According to PBE+D3(BJ), Al4PAsSb2 (Cm) has a minimum optical phonon frequency ω_min at the Γ point (imaginary modes negative) of 55.99 1/cm.
According to PBE+U, EuFe4B4 (P42/n) has a net spin moment of 0.55 Bohr magnetons per atom.
Experiment gives ScCuO2 (3-layer polytype, R-3m) at ambient pressure a = 3.22, c = 17.1 Å (powder). According to DFT (PBEsol), rhombohedral ScCuO2 (4.5 GPa) has a cell parameter a of 3.164 Å, a c lattice constant of 16.93 Å, a density of 4.768 g/cc, a mean nearest-neighbour (NN) spacing of 1.876 Å, a minimum first-shell coordination distance d_min of Cu of 1.805 Å and a maximum distance from Cu to its first-shell neighbors of 1.805 Å.
At the DFT-LDA level, Y2NF2Br (P-6m2) shows a calculated band-gap energy of 2.46 eV.
At the HSE06@PBE level, a nanosheet of HfSn2SSe5 (ε_xx = +1%, other strain components zero, x ∥ shortest lattice vector) (remark: doubtful) shows a conduction band minimum below the vacuum level of 5.45 eV.
According to DFT (PBE), HfTi2VO8 (No. 47) has a spin polarisation of the electronic states near the Fermi level of 91.60 % and a largest local magnetic moment (spin contribution) of 1.005 μB.
At the MACE-MPA-0 (machine-learned potential) level, Fe2HgCd (Fm-3m) (remark: not the ground state) shows a minimum optical phonon frequency ω_min at the Γ point (imaginary modes negative) of 78.28 1/cm.
At the rVV10 level, α-GeSe shows a minimum optical phonon frequency ω_min at the Γ point (imaginary modes negative) of 23.26 1/cm.
At the DFT (PBEsol) level, SrHfCu8Ge2 (No. 65) (-0.8% (010) biaxial strain) shows a cell parameter a of 4.899 Å, a unit-cell parameter b of 8.717 Å, a c lattice constant of 8.129 Å, a density of 8.798 g/cc, a mean nearest-neighbour (NN) spacing of 2.525 Å and a minimum first-shell coordination distance d_min of Sr of 2.863 Å.
According to PBE+D3(BJ), AgAuBr2 (P3m1) (on the lattice of AgAuI2) has a calculated band-gap energy of 0.74 eV.
At the r2SCAN+D3(BJ) level, WMo3Se3Te5 (No. 6) (-1.5% (001) biaxial strain) shows a maximum distance from Mo to its first-shell neighbors of 2.862 Å and a lattice strain perpendicular to the (001) planes of 1.466 %.
According to DFT (PBE), AgCu2Ge (No. 6) has a mean atomic volume of 14.7 Å³/atom.
At the hybrid DFT (HSE06) level, Cd4SeTe3 (Pm) shows a calculated band-gap energy of 1.36 eV.
At the LAK level, KTiOS (No. 25) shows a largest local magnetic moment (spin contribution) of 0.854 μB.
According to DFT-LDA, a nanosheet of Sb has a minimum optical phonon frequency ω_min at the Γ point (imaginary modes negative) of 166.2 1/cm.
At the DFT (PBEsol) level, Zn3Se2Te (P63mc) shows an enthalpy of formation of -0.55 eV atom⁻¹.